crystal; space group; case; theory; remark; formation energy [eV per atom]; experiment
SnGe; No. 194; -; DFT (PBEsol); doubtful: it includes the strain energy of another functional's geometry; 0.1; -
Ca3NP; No. 62; -; DFT (PBE); -; -1.1; -
In5AlN2As3Sb; No. 1; -; DFT (PBEsol); doubtful: it includes the strain energy of another functional's geometry; -0.1; -
VMo2TiTe8; No. 6; -; DFT (LDA); -; -0.3; -
ZnMgSi2P3N; No. 1; -; SevenNet-l3i5 (machine-learned potential); -; -0.4; -
GeSe2; No. 152; -; DFT (PBE); doubtful: it includes the strain energy of another functional's geometry; -0.2; GeSe2 (P21/c): formation enthalpy = -102 kJ/mol (by combustion calorimetry in fluorine)
Sn3SiO8; No. 3; -; PBE+D3; doubtful: it includes the strain energy of another functional's geometry; -1.7; -
Si5C3; No. 8; -; DFT (PBEsol); -; 0.3; -
GeTiO3; No. 148; two-dimensional crystal, 1 layer; DFT (LDA); doubtful: it includes the strain energy of another functional's geometry; -2.5; -
HfPt2SeS4Te; Cm; -; optB88-vdW; -; -0.8; -
Rh2ZnO4 spinel; -; -; SevenNet-l3i5 (machine-learned potential); -; -0.9; -
Ga2AlInAs2Sb2; No. 6; -; DFT (LDA); -; -0.2; -